When Co2B in I4/mcm is calculated with r2SCAN, the formation energy is -0.18 eV/atom.
When the (311) surface of Sc3Re in Fm-3m (another cut) is calculated with PBE (remark: perhaps lowered by a distortion), the surface energy per unit area is 1.17 J/m^2.
When Na2SnCl6 in R3 is calculated with r²SCAN+rVV10, the m*_DOS,e is 1.06 mₑ, the smallest principal value of the conduction-band effective mass tensor is 0.87 mₑ, the heaviest principal electron mass is 1.38 mₑ, the CB to CB+1 separation ΔE at the CBM k-point is 3.39 eV, the hole DOS mass is 22.60 mₑ and the lowest hole effective mass in any crystal direction is 13.61 mₑ.
We ran our DFT code (PBEsol) on TiN: the TiN(001) surface with 1 N, 1 Si and 1 Ti added, structure 3a3108 and found that its energy referenced to the starting point is -3.14 eV.
When GeW6Mo12Se36 in P-3m1 is calculated with r²SCAN+rVV10, the mean atomic volume is 21.1 A^3/atom.
We ran r2SCAN on Pt2Ba2H in P-6m2 and found that its formation energy is -0.79 eV/atom.
We ran our DFT code (LDA) on As-exposed Si(001) with incorporated Ge at Δμ_As = −0.06 eV and found that its specific surface energy is 0.465 J/m^2, its clearing chemical potential is -0.933 eV, its mean surface stress τ is 1.93 N/m, its distance from a phase boundary is 0.87 eV and its segregation energy E_seg is -0.0146 eV.
We ran B3LYP-D3(BJ) on methoxy(methyl)silane at 150 °C and found that its E_saddle (oxide) is 0.83 eV and its ΔE of reaction on oxide is -0.24 eV.
When a neutral vacancy on the oxygen sublattice (V(O)) in TaFeMn2O6 in R3 is calculated with r²SCAN+U, the change in net spin moment caused by a single vacancy is 2 μ_B.
When GaN: GaN with 1 C and 1 Mg added, and 2 Ga and 1 N removed, in charge state −2, structure 030b77 is calculated with our DFT code (PBEsol), the energy referenced to the starting point is -0.09 eV.
We ran our DFT code (PBE) on MoC on 1.8 nm HfO2 and 0.7 nm SiO2, oxygen plane with 3 N, contact plane with 4 Al and found that its gate threshold voltage is -0.562 V, its log10 of the gate leakage current density is -0.243 A/cm², its EWF is 3.64 eV and its ideal work of separation is 6.02 J/m^2.
When the (111) surface of Ac2C2Te in C2/m is calculated with r²SCAN+rVV10, the workfunction is 2.29 eV.
When Pb2TlCl4F3 in C2/m is calculated with r²SCAN+rVV10, the formation energy is -1.68 eV/atom.
When the (110) surface of AlZnIr2 in Fm-3m is calculated with r2SCAN, the workfunction is 4.98 eV.
When the (100) surface of Ir3AcB in Pm-3m (another termination) is calculated with r²SCAN+rVV10, the surface energy per unit area is 2.09 J/m^2.
In experiments on Al2ZnO4 (Fd-3m), the volume is 9.44 Å³/atom (diffraction). We ran PBE0 on Al2ZnO4 spinel and found that its mean atomic volume is 9.4 A^3/atom.
We ran B3LYP-D3(BJ) saddle energies with OrbMol vibrations in transition-state theory on (Me2N)2GeH2 (T = 140 °C) and found that its decimal logarithm of the selectivity in favour of oxide is 7.78.
When TaS2Br2 in P-1 is calculated with HSE06+D3, the mean atomic volume is 23.1 A^3/atom.
We ran r²SCAN+rVV10 on InCuSiTe4 in I-4 and found that its magnetic moment is 0.00 Bohr magnetons per atom.
We ran PBE on the Zr3Si5 contact to 2.5 × 10²⁰ cm⁻³ doped Si with 1/3 monolayer of In in atomic plane 1 and found that its ideal work of separation is 2.40 J/m^2.
When the (103) surface of OsCe2 in I4/mmm is calculated with PBE, the workfunction is 2.58 eV.
When Te3I in R-3m is calculated with rev-vdW-DF2, the magnetic moment is 0.00 Bohr magnetons per atom.
When LiCd7PdRh15O32 in Cm (gap: HSE06, wavelength: 589, thickness: 500) is calculated with r2SCAN, the theoretical Kane energy EP of the lowest direct interband transition is 0.00 eV.
When the (110) surface of half-Heusler SnIrTa is calculated with PET-MAD, on a structure that it relaxed and DFT didn't, the MLIP adsorption energy E_ads of C at the MLIP-relaxed geometry is 1.93 eV, the MLIP adsorption energy E_ads of O at the MLIP-relaxed geometry is -2.34 eV and the E_ads(C) − E_ads(O) (MLIP relaxation and energies) is 4.28 eV.
We ran PBE on PbSr in Cmcm and found that its formation energy is -0.55 eV/atom.
When HO–Si(NH)–O–Si–CH3 dimers at +1.5% strain is calculated with Quantum ESPRESSO (PBE, equivalent core), the O 1s core-level shift is 0.43 eV and the Si(2p) core-electron binding energy shift at the right atom is 1.26 eV.
We ran r2SCAN on ZrAcN2 in P4/nmm and found that its formation energy is -1.54 eV/atom.
We ran r2SCAN on Cd3Ni2Tb3 in Amm2 (remark: 4f moments left out) and found that its magnetic moment is 0.00 Bohr magnetons per atom.
We ran r2SCAN on Rh2Ge3O10 in C2/m and found that its maximum magnetic moment on an individual atom is 0.34 μ_B, its μ0M is 0.00 T and its lowest energy among non-FM spin configurations, referenced to FM is -16 meV per magnetic atom.
When niobium-doped MoS2 containing 50 mol% WS2, with a dopant concentration of 10^20.63 cm⁻³, after growth in 10^−3.5 bar of hydrogen at 900 °C and anion share 0.85 followed by annealing at 425 °C is calculated with our DFT code (r²SCAN) (remark: hydrogen from H2 or its compound with the anion, whichever gives it the lower chemical potential), the log10 of the hole concentration in cm⁻³ is 20.63, the acceptor energy level is 0.104 eV, the common logarithm of the solubility per cubic centimeter is 20.76 and the supersaturation Δμ is -0.0924 eV.
Experimentally, MgCO3 (R-3c) has a density of 3.05 g/cm³ (magnesite, approximate specific gravity of mineral) and a cohesive energy of 5.648 eV per atom. When calcite-type MgCO3 is calculated with r2SCAN, the D_calc is 3.02 g/cm^3, the formation energy ΔEcp relative to the most competing phases is -150 meV/atom and the E_coh per atom is 5.78 eV/atom.
We ran r2SCAN on interstitial H in NbGeSb in P4/nmm and found that its binding energy Eb of one inserted H atom is -1.22 eV, its V(host + one H atom) − V(host) is 4.4 Å3 and its net spin moment change of the simulation cell after inserting one hydrogen atom is 0.00 μ_B.